Calculated properties

Q: What does PBE give for La2Mn7As4 in Pmn21?
A: The volume per atom is 16.7 Å³ per atom.

Q: What does PET-MAD-S 1.6+D3(BJ) (machine-learned potential) give for MgZnSe2 in P3m1 (P3m1 order with 50% unlike pairs)?
A: The volume per atom is 24.1 Å³ per atom.

Q: What does optB88-vdW give for TiSi (titanium monosilicide) in Cmmm (biaxially strained by -4.5% in the (001) plane)?
A: The volume per atom is 14.0 Å³ per atom.

Q: What does r²SCAN give for KScSn2O6 in P4/mmm?
A: The volume per atom is 12.7 Å³ per atom.

Q: What does MACE-MPA-0 (machine-learned potential) give for In4Al4As7Sb in Pm (+1% biaxial strain in the (001) plane)?
A: The volume per atom is 27.2 Å³ per atom.

Task: estimate the PBEsol result for ilmenite-type sodium bismuthate(V) (external pressure of 3 GPa).
Answer: volume per atom 14.1 Å³ per atom
In experiments on NaBiO3 (R-3) at ambient pressure, the volume is 14.31 Å³/atom (diffraction).

Task: estimate the PBE result for B2NP in P3m1 (biaxially strained by +1% in the (11-20) plane).
Answer: volume per atom 9.0 Å³ per atom

Task: estimate the PET-OMAD-S (machine-learned potential) result for MgZnO2 in P4/mmm (biaxially strained by -0.75% in the (001) plane).
Answer: volume per atom 9.5 Å³ per atom

Task: estimate the revPBE+D3(BJ) result for zinc blende indium(III) arsenide in F-43m (biaxially strained by -2% in the (001) plane).
Answer: volume per atom 27.9 Å³ per atom
In the lab, unstrained InAs (F-43m) shows a volume of 27.79 Å³/atom (diffraction).

Q: What does PBEsol give for Cu2ZnSnSSe3 in Cm (biaxially strained by +1% in the (001) plane)?
A: The volume per atom is 22.0 Å³ per atom.

Q: What does PBE give for ZrTiO4 (zirconium titanate) in I41/amd?
A: The volume per atom is 12.6 Å³ per atom.

Q: What does PBE give for AlIn in P-6m2?
A: The volume per atom is 22.6 Å³ per atom.

Task: estimate the MACE-MPA-0 (machine-learned potential) result for HgZn3S4 in P3m1 (biaxially strained by -1% in the (10-10) plane).
Answer: volume per atom 21.5 Å³ per atom

Q: What does MACE-MPA-0 (machine-learned potential) give for T′-praseodymium cuprate?
A: The volume per atom is 14.3 Å³ per atom.
As measured, Pr2CuO4 (I4/mmm) has a volume of 13.69 Å³/atom (diffraction).

Task: estimate the PBEsol result for Sr2CuO3 (distrontium cuprate) in Immm (uniaxial strain ε = +1.5% along [010]).
Answer: volume per atom 14.3 Å³ per atom
When unstrained Sr2CuO3 (Immm) is measured, the volume is 14.54 Å³/atom (diffraction).

Q: What does LDA give for Pb2SnTiO6 in P4/mmm?
A: The volume per atom is 12.5 Å³ per atom.